Q: What does LDA give for Cd2 Cs2 Po2 S1 (#12) (under uniaxial strain of +2% in the [001] direction)?
A: The tension-positive uniaxial stress is 0.311 GPa.

Q: What does PBEsol+DMFT give for Al3 Rh1 S6 (#148)?
A: The largest persistent d-electron local moment in the paramagnet is 0.006 μB and the largest instantaneous d-shell magnetic moment is 1.154 μB.

Task: estimate the HSEsol result for Mg5ZnSe (P4/mmm).
Answer: density of electronic states g(E) within roughly 0.2 eV on either side of the Fermi level 0.351 states/eV per atom

When InTaO4 (P2/c) is measured, the volume is 11.98 Å³/atom (diffraction).
Task: estimate the BEEF-vdW result for indium tantalate (#12).
Answer: atomic volume 14.8 Å^3/atom

Q: What does rVV10 give for Bi1 S4 Sb3 Te2 (#8) (remark: doubtful: the cell and its end members may not have kept one structure)?
A: The alloy formation enthalpy from the R3m parent compounds Bi₂S₂Te and Sb₂S₂Te is -8.499 meV atom⁻¹.

Task: estimate the HSE06 result for Ba1 Ca1 S2 (#194).
Answer: atomic volume 27.4 Å^3/atom

Task: estimate the HSE06 result for HfIrCu (Cmcm).
Answer: ΔH_f -0.69 eV atom⁻¹

Q: What does HSEsol give for TiRh2Li (P4/mmm)?
A: The atomic volume is 12.9 Å^3/atom.

In the lab, N2 (Pa-3) at ambient pressure shows a highest zone-centre phonon of 2328 cm⁻¹ (Raman).
Task: estimate the HSE06+D3 result for nitrogen (#194) (pressure: 1 GPa) (remark: without LO-TO splitting).
Answer: highest-frequency Γ mode without LO–TO splitting 2562 cm^-1

Task: estimate the HSE06 result for F6 Ta1 Tl1 (#148).
Answer: ΔH_f -3.10 eV atom⁻¹

Q: What does PBEsol give for As1 Mn3 Pd1 (#115)?
A: The ΔH_f is 0.42 eV atom⁻¹.

When BaTiO3 (Pm-3m) is measured, the volume is 12.86 Å³/atom (diffraction).
Task: estimate the Hartree-Fock+SOC result for cubic BaTiO3 (Pm-3m).
Answer: atomic volume 12.8 Å^3/atom